Computed values

Q: What does HSE06+D3 give for Y2CBr2 (#166)?
A: The lattice parameter a is 3.741 Å, the unit-cell edge length c is 29.62 Å, the theoretical density is 4.852 g/cc, the average distance from each atom to its closest neighbor is 2.674 Å and the avg. interlayer spacing is 9.875 Å.
Experimentally, it has a = 3.755, c = 29.125 Å (3-layer polytype).

Task: estimate the vdW-DF3-opt1 result for a neutral O vacancy in Mg2Sc6CO (#225) (simulation box of 40 atoms).
Answer: density of states N(E) averaged over approximately EF ± 0.4 eV 0.993 states/eV per atom

Q: What does PBEsol give for the (11-20) facet of Ti4InGeN2 (#187) (4.5 Å thick film)?
A: The work function φ is 3.5 eV.

Task: estimate the HSE06 result for a neutral Al antisite on the In site (site 3 of 3) in ordered In0.375Ga0.5Al0.125As (#38) (simulation box of 32 atoms).
Answer: computed width of the largest electronic gap close to EF 1.013 eV and computed occupied-unoccupied gap 1.013 eV

Task: estimate the HSE06 result for the (010) surface of Cu2NiO3 (Pmmn) (4.7 Å film) (remark: not the ground state; doubtful).
Answer: magnetic moment 0.5 Bohr magnetons per atom

Q: What does HISS+SOC give for the (110) surface of Na4InBr5 (I4/m) (13.5 Å film)?
A: The computed Eg^dir is 3.675 eV.

Q: What does r2SCAN+D3(BJ)-ATM give for the (101) surface of HfO2 (P42/nmc) (11.7 Å film)?
A: The computed band-gap energy is 4.8 eV.
As measured, bulk HfO2 (amorphous) has a band gap of 5.7 eV (electron energy loss spectroscopy).

Q: What does r2SCAN give for Au substituting for Pt in Y2Pt (Pnma) (1 in 8)?
A: The density of states N(E) averaged over approximately EF ± 0.4 eV is 0.889 states/eV per atom.